Calculated properties

TiCu (space group P4/mmm), on the lattice of TiGa by r²SCAN (remark: doubtful) -> shear modulus (Hill average) 43.38 GPa, Young's modulus (Hill average) 111.9 GPa, elastic constant C11 149.8 GPa, elastic constant C12 39.51 GPa, elastic constant C13 72.03 GPa, elastic constant C33 134.4 GPa [experiment: unstrained TiCu (amorphous): Young's modulus = 98.1 GPa]
γ-CuBr by GGA-PBEsol -> shear modulus (Hill average) 12.50 GPa, Young's modulus (Hill average) 34.86 GPa, elastic constant C11 64.21 GPa, elastic constant C12 50.31 GPa, elastic constant C44 18.51 GPa [experiment: C11 = 43.5 GPa, C12 = 34.9 GPa, C44 = 14.7 GPa]
2H-LiNbS2 (space group P63/mmc), at 6 GPa by GW (G0W0@PBE) -> calculated smallest direct gap 2.058 eV
KF (space group Fm-3m) by GGA-PBEsol -> shear modulus (Hill average) 18.44 GPa, Young's modulus (Hill average) 46.91 GPa, elastic constant C11 72.75 GPa, elastic constant C12 15.08 GPa, elastic constant C44 13.56 GPa [experiment: shear modulus = 16.41 GPa (rock salt, 300 K, Hill average of single-crystal constants, ultrasonic pulse), Young's modulus = 41 GPa, C11 = 64.85 GPa (B1, single crystal, 298 K, adiabatic), C12 = 15.2 GPa (cubic, single crystal, 295 K), C44 = 12.32 GPa (cubic, single crystal, 295 K)]
cubic BAs (space group F-43m), +3.6% uniaxial strain along [111], other dimensions held by LDA -> calculated smallest direct gap 2.647 eV [experiment: unstrained BAs (F-43m): smallest direct gap = 4.12 eV (298 K, ellipsometry)]
Mg2GeO4 (space group Fd-3m) by PET-MAD-S 1.6 (machine-learned potential) -> volume 10 Å³ per atom [experiment: volume = 10.01 Å³/atom (diffraction)]
NiCl (space group Fm-3m) by SevenNet-0 (machine-learned potential) -> volume 15 Å³ per atom
zincblende HgSe by WC -> volume 30 Å³ per atom [experiment: volume = 28.07 Å³/atom (diffraction)]